Calculated properties

We ran r2SCAN+D4 on Na2Ti2As2O (I4/mmm) (remark: in its own antiferromagnetic order) and found that its net magnetization is 0.00 μB/atom. When Rh2Si (Pnma, #62) is calculated with PBE0, the net magnetization is 0.12 μB/atom. We ran vdW-DF3-opt2 on KYbW2O8 (C2/c) and found that its net magnetization is 0.08 μB/atom. We ran r2SCAN+D3 on C15 ZrCr2 (Fd-3m) (remark: in its own antiferromagnetic order) and found that its net magnetization is 0.00 μB/atom. When Ho-211 (BaHo2CuO5) is calculated with r2SCAN+D3 (remark: in its own antiferromagnetic order; 4f moments left out), the net magnetization is 0.00 μB/atom. When green phase Gd-211 is calculated with r2SCAN0 (remark: in its own antiferromagnetic order), the net magnetization is 0.00 μB/atom. We ran HSE06+D3 on EuB6 (Pm-3m) and found that its net magnetization is 1.00 μB/atom. In experiments on EuB6 (Pm-3m), the saturation moment per atom is 1 μB (cubic hexaboride). When L12 TaRh3 is calculated with revTPSS, the net magnetization is 0.00 μB/atom. When post-perovskite calcium iridate is calculated with revPBE+D3 (remark: in its own antiferromagnetic order), the net magnetization is 0.00 μB/atom. Measurements on it find a saturation moment per atom of 0.008 μB (polycrystal, 5 K, SQUID magnetometry). We ran DFT-PBEsol on CeCo3B2 (P6/mmm) and found that its net magnetization is 0.00 μB/atom. We ran optB88-vdW on Ni2Mo3O8 (P63mc, #186) and found that its net magnetization is 0.31 μB/atom. We ran hybrid DFT (HSE06) on rock-salt europium sulphide and found that its net magnetization is 3.50 μB/atom. Experimentally, EuS (Fm-3m) has a saturation moment per atom of 3.4 μB. We ran DFT-PBE on rock-salt europium monoselenide and found that its net magnetization is 3.50 μB/atom. In the lab, EuSe (Fm-3m) shows a saturation moment per atom of 3.5 μB. We ran SCAN on Nb3Au (Pm-3n) and found that its net magnetization is 0.17 μB/atom. We ran rVV10 on dithorium trisulfide (Pnma, #62) and found that its net magnetization is 0.00 μB/atom. We ran optB88-vdW on lutetium nickel borocarbide (I4/mmm, #139) and found that its net magnetization is 0.00 μB/atom. We ran hybrid DFT (HSE06) on C15 LuRh2 (Fd-3m) and found that its net magnetization is 0.00 μB/atom. When millerite (NiS) (R3m) is calculated with vdW-DF3-opt2, the net magnetization is 0.00 μB/atom. We ran rev-vdW-DF2 on NaV2O4 (C2/c) and found that its net magnetization is 0.00 μB/atom. When LaVI5O16 (P21/c, #14) is calculated with r2SCANh, the net magnetization is 0.04 μB/atom. When chromous fluoride (P21/c, #14) is calculated with rVV10 (remark: in its own antiferromagnetic order), the net magnetization is 0.00 μB/atom. When Cr3C2 (Pnma) is calculated with optB88-vdW, the net magnetization is 0.00 μB/atom. When lacunar spinel GaNb4S8 is calculated with hybrid DFT (HSE06), the net magnetization is 0.05 μB/atom. When LuCoC2 (Amm2, #38) is calculated with rVV10, the net magnetization is 0.00 μB/atom.